How well do first-principles methods describe beta-KSiH3 (Pnma)?

### Volume
| source | value | notes |
|---|---|---|
| r2SCAN | 15.98 Å³/atom | calculated |
| PBE | 16.5 Å³/atom | calculated |
| r²SCAN+rVV10 | 15.43 Å³/atom | calculated |
| r²SCANh | 15.84 Å³/atom | calculated |
| HSE06 | 16.4 Å³/atom | calculated |
| experiment | 16.26 Å³/atom | diffraction |